Simulation summary

dihafnium sulfide (Hf2S) in P6_3/mmc, No. 194 ((0001)-plane biaxial strain: -2.4%, cell clamped out of plane) was studied in AM05, where its DOS within ~0.2 eV of EF equals 0.442 states/eV per atom.

Within HSE06+D3(BJ), ZnC2Se2 in Pc (-2.4% biaxial strain in the (010) plane) (remark: doubtful: the gap is so narrow that the bands may be crossed or inverted) is found to have a computed band gap of 0.03 eV.

CaCuAlSb2 in P3m1, No. 156 (+0.75% equibiaxial strain in (0001)) was studied in r²SCAN, where its DOS within ~0.2 eV of EF equals 0.063 states/eV per atom.

CdMnO3 in I4/mcm, No. 140 was studied in PET-OMat-S (machine-learned potential), where its lowest optical-branch frequency at the BZ center (negative for an imaginary mode) equals -179.3 1/cm.

Within r²SCAN, NiAl2 in P-3m1, No. 164 (+1% equibiaxial strain in (0001)) is found to have an a of 2.797 Å, a lattice constant c of 6.035 Å, a calculated density of 4.574 g/cm³, an average nearest-neighbour interatomic distance of 2.459 Å, a minimum first-shell coordination distance d_min of Al of 2.459 Å and a largest Al–ligand distance in the first coordination shell of 2.459 Å.

Within PBE, anhydrous magnesium chloride (MgCl2) in P4_2/mnm, No. 136 (-1% equibiaxial strain in (001)) is found to have an a of 5.954 Å, a lattice constant c of 3.761 Å, a calculated density of 2.372 g/cm³, an average nearest-neighbour interatomic distance of 2.503 Å, a minimum first-shell coordination distance d_min of Cl of 2.503 Å and a largest Cl–ligand distance in the first coordination shell of 2.557 Å. In experiments on unstrained MgCl2 (hexagonal, R-3m), the density is 2320 kg/m³ (298 K).

C40 chromium disilicide (under uniaxial strain of +2.4% in the [0001] direction, other dimensions fixed) was studied in r²SCAN (remark: without LO-TO splitting), where its maximum zone-center phonon frequency (no LO-TO splitting) equals 469 1/cm. Measurements on unstrained CrSi2 (P6422) find a highest zone-centre phonon of 456 cm⁻¹ (single crystal, 295 K, circularly polarised Raman).

Within PBE+D3(BJ), TlGaSeTe in P-3m1, No. 164 is found to have an average volume per atom of 29.7 Å^3/atom.

Within PBEsol, HfZr2TiO8 in I-4 (-1% uniaxial strain along [110]) is found to have an average volume per atom of 10.9 Å^3/atom.

Within PBEsol, costibite cobalt sulfoantimonide (-3% equibiaxial strain in (100)) is found to have a largest Sb–ligand distance in the first coordination shell of 2.511 Å and a strain along the (100) plane normal of 2.332 %.

Within PET-OMat-S (machine-learned potential), Fe3AuAlB7 in Pm, No. 6 is found to have a lowest optical-branch frequency at the BZ center (negative for an imaginary mode) of 49.19 1/cm.

hafnium(IV) silicate (HfSiO4) in F-43m, No. 216 was studied in PBE, where its computed band gap equals 4.70 eV. Measurements on HfSiO4 (amorphous) find a band gap of 6.0 eV.

Within PBE0@PBE, chalcopyrite lithium gallium ditelluride is found to have a computed band gap of 3.10 eV. Experimentally, it has a band gap of 2.31 eV (chalcopyrite).

Within PBEsol, ScN in P63mc (on the lattice of InN) is found to have a GH of 52.26 GPa, a Hill Young's modulus EH of 133.5 GPa, an elastic tensor component C11 of 183.2 GPa, an elastic tensor component C12 of 77.55 GPa and an elastic tensor component C13 of 66.36 GPa.

Within PBE, RuNiGe2 in P21 is found to have an average volume per atom of 13.8 Å^3/atom.

Within LDA, TlAlBi2 in P4/mmm (remark: doubtful) is found to have a mean Fermi speed of 6.120 10⁵ m/s.

ScYN2 in I4_1/amd, No. 141 was studied in MACE-MPA-0 (machine-learned potential), where its GH equals 129.3 GPa, its Hill Young's modulus EH equals 315.2 GPa, its elastic tensor component C11 equals 362.4 GPa, its elastic tensor component C12 equals 96.85 GPa, its elastic tensor component C13 equals 98.24 GPa and its elastic tensor component C33 equals 373.0 GPa.

A sheet of WO2 was studied in LDA, where its computed band gap equals 1.42 eV.

Within r²SCAN, gallium(III) phosphate (GaPO4) in I-4, No. 82 (+2.4% axial strain in the [110] direction) is found to have an E_strain of 0.635 meV/atom and a uniaxial stress (tension positive) of 0.880 GPa.

Within rev-vdW-DF2, GeHf5N8 in Pm, No. 6 (remark: doubtful) is found to have a directionally averaged hole effective mass (harmonic mean) of 1.876 mₑ.

V4TaC5 in I4/mmm was studied in PBEsol, where its calculated density equals 7.962 g/cm³, its average nearest-neighbour interatomic distance equals 2.041 Å, its a equals 2.979 Å, its lattice constant c equals 20.91 Å and its mean bond length between the V site and its 6 nearest neighbours equals 2.094 Å.

Within PBE, HfVO4 in Pmc2_1, No. 26 (-0.5% axial strain in the [001] direction) is found to have a DOS within ~0.4 eV of EF of 0.189 states/eV per atom, a spin polarization ratio near the Fermi energy of 82.94 % and a largest atomic spin magnetic moment of 1.131 Bohr magnetons.

Within GFN1-xTB (tight binding), α-PbO2-type titanium(IV) oxide (-1.5% axial strain in the [001] direction) (remark: without LO-TO splitting) is found to have a maximum zone-center phonon frequency (no LO-TO splitting) of 709 1/cm. In experiments on unstrained TiO2 (P42/mnm), the highest zone-centre phonon is 828 cm⁻¹ (300 K, polarised Raman).

Within PBE, PdAl2Si2 in P-3m1, No. 164 (remark: doubtful: it includes the strain energy of another functional's geometry) is found to have a formation energy per atom of -0.05 eV per atom.